Computed values

LDA run on AlCo₂Nb (space group P4/mmm, no. 123), (1 1 0) surface, 5.9 Å film finished: work function = 4.27 eV
r2SCAN run on titanium monosilicide (space group Cmmm, no. 65), (0 1 0) surface, 8.2 Å film finished: D(E) averaged from about 0.2 eV below to about 0.2 eV above EF = 0.737 states/eV per atom
LDA run on Al₃N₂P (space group P3m1, no. 156), neutral aluminum vacancy defect (site 3 of 6), 36-atom cell finished: D(E) averaged from about 0.4 eV below to about 0.4 eV above EF = 0.168 states/eV per atom
PBEsol run on Sn₂Pb₃S₂Se₃ (space group Cm, no. 8), substitutional bismuth on the lead site (site 1 of 3), 1 in 9 (remark: doubtful) finished: ΔE_sub = 0.75 eV
r2SCAN run on silicon dioxide (space group Pna2₁, no. 33), (0 1 0) surface, 7.0 Å film (remark: doubtful: it includes the strain energy of another functional's geometry) finished: surface energy per unit area = 2.13 J/m² [measured: SiO2 (amorphous): mean surface energy = 0.259 J/m² (296 K, surface in air, HF solution calorimetry)]
PBE run on h-Al₂Ti, neutral aluminum vacancy defect (site 1 of 3), 36-atom cell, Al-rich (remark: doubtful: it includes the strain energy of another functional's geometry) finished: formation energy = 1.87 eV
PBE0@PBE run on ordered Ga₀.₂₅Al₀.₇₅N (space group P4̄2m, no. 111), neutral aluminum vacancy defect (site 1 of 2), under -3% of biaxial strain in the (001) plane, 32-atom cell finished: calculated maximum bandgap in the neighbourhood of the Fermi energy = 2.225 eV, calculated electronic gap between occupied and empty levels = 1.579 eV, net spin magnetization integrated over the cell = 3 μ_B, largest single-site spin moment (m_max) = 0.224 μ_B [measured: Ga0.25Al0.75N (alloy, P63mc): band gap = 5.2 eV (film, doped, 295 K, photoluminescence)]
optB88-vdW run on GaBSb₂ (space group P3m1, no. 156), (112̄0) surface, 7.9 Å film finished: VBM depth below vacuum = 4.74 eV